Computed values

hexagonal Al<sub>3</sub>Th [P6<sub>3</sub>/mmc] was studied in PBEsol, at 300 K with vibrations, where its V(300 K) from PBEsol including phonons equals 20.99 Å³ per atom.

As measured, Cr2ThB6 (Immm) has a volume of 9.67 Å³/atom (diffraction). orthorhombic Cr<sub>2</sub>ThB<sub>6</sub> [Immm] was studied in PBEsol, at 300 K with vibrations, where its V(300 K) from PBEsol including phonons equals 9.38 Å³ per atom.

HfZr5 [P-62m] was studied in PBEsol, at 300 K with vibrations, where its V(300 K) from PBEsol including phonons equals 22.46 Å³ per atom.

Within PBEsol, at 300 K with vibrations, cubic IrBaNaH<sub>6</sub> [F-43m] is found to have a V(300 K) from PBEsol including phonons of 13.27 Å³ per atom.

orthorhombic Ni<sub>2</sub>Co<sub>7</sub>Gd<sub>3</sub>B<sub>6</sub> [Cmmm] was studied in PBEsol, at 300 K with vibrations, where its V(300 K) from PBEsol including phonons equals 10.77 Å³ per atom.

orthorhombic Cd<sub>7</sub>NiLu [Cmcm] was studied in PBEsol, at 300 K with vibrations, where its V(300 K) from PBEsol including phonons equals 20.12 Å³ per atom.

hexagonal Mo<sub>3</sub>InTe<sub>3</sub> [P6<sub>3</sub>/m] was studied in PBEsol, at 300 K with vibrations, where its V(300 K) from PBEsol including phonons equals 24.98 Å³ per atom.

Ti<sub>2</sub>GeC MAX phase [P6<sub>3</sub>/mmc] was studied in PBEsol, at 300 K with vibrations, where its V(300 K) from PBEsol including phonons equals 13.14 Å³ per atom.